Calculated properties

r2SCAN+rVV10 gives Nb1 Pt2 S1 Se5 in P3m1, #156 a N(E) within ~0.2 eV of E$_F$ of 0.276 states/eV per atom.
HSE06 predicts that La1 Mo1 O6 Ra2 in Fm$\bar{3}$m, #225 has a N(E) within ~0.2 eV of E$_F$ of 0.324 states/eV per atom.
LAK predicts that α-Ta$_2$C in P$\bar{3}$m1, #164 has a N(E) within ~0.2 eV of E$_F$ of 0.214 states/eV per atom and an average electron speed at the Fermi level of 5.501 10⁵ m/s.
LDA predicts that L12 ZrRh$_3$ has a N(E) within ~0.2 eV of E$_F$ of 0.865 states/eV per atom and an average electron speed at the Fermi level of 4.479 10⁵ m/s.
optB88-vdW predicts that Ca1 Ga1 Ir1 Si1 in R3m, #160 has a N(E) within ~0.2 eV of E$_F$ of 0.500 states/eV per atom and an average electron speed at the Fermi level of 6.153 10⁵ m/s.
LDA predicts that Se1 Ta2 in P4/nmm, #129 has a N(E) within ~0.2 eV of E$_F$ of 0.591 states/eV per atom.
r²SCAN gives Pt3 Ti1 in I4/mmm, #139 (fixed TiAl$_3$ cell) a N(E) within ~0.2 eV of E$_F$ of 0.569 states/eV per atom, an average electron speed at the Fermi level of 3.853 10⁵ m/s, a direction-averaged Drude plasma frequency of 4.405 eV, a ħω_p,ab of 4.307 eV, a Drude plasma energy ħω_p along the c axis of 4.597 eV and a (ρλ)_avg over directions of 13.48 10⁻¹⁶ Ω m².
HSE06 gives Au1 Ca1 in Cmcm, #63 a N(E) within ~0.2 eV of E$_F$ of 0.428 states/eV per atom and an average electron speed at the Fermi level of 6.558 10⁵ m/s.
TASK predicts that ordered LaSn$_{0.25}$Ge$_{0.75}$ in Cm, #8 (-3% biaxial (010) strain at constant perpendicular cell length) has a N(E) within ~0.2 eV of E$_F$ of 0.716 states/eV per atom.
Experiment gives unstrained Pt (Fm-3m) a plasma energy of 5.15 eV (Drude fit by eye to infrared optical constants). r2SCAN+SOC predicts that face-centered cubic Pt (biaxial ε$_∥$ = +1%, (110) plane) has a N(E) within ~0.2 eV of E$_F$ of 1.582 states/eV per atom, an average electron speed at the Fermi level of 4.099 10⁵ m/s, a direction-averaged Drude plasma frequency of 7.535 eV, a (ρλ)_avg over directions of 4.388 10⁻¹⁶ Ω m², a strain energy E$_s$ of 2.607 meV per atom and a mean in-plane stress σ$_∥$ (positive = tensile) of 2.939 GPa.
HSEsol gives Bi2Te3-type In$_2$Te$_3$ (+1.2% axial strain in the [0001] direction) a N(E) within ~0.2 eV of E$_F$ of 0.199 states/eV per atom.
AM05+SOC predicts that Fe1 Ni1 P1 in P$\bar{6}$2m, #189 has a N(E) within ~0.2 eV of E$_F$ of 0.716 states/eV per atom, a maximum local spin moment of 1.430 Bohr magnetons and a largest single-atom μ$_{orb}$ (magnitude) of 0.029 Bohr magnetons.